Experimentally, LiO (P63/mmc) has a volume of 8.37 Å³/atom (diffraction). Calculations on tetragonal lithium peroxide (LiO) (space group No. 136) with DFT (PBEsol) yield a volume of 10 Å³ per atom.

Calculations on rhombohedral K3SbSe3 (space group No. 160) with DFT-LDA yield a hole mass (harmonic mean over directions) of 1.057 m_e.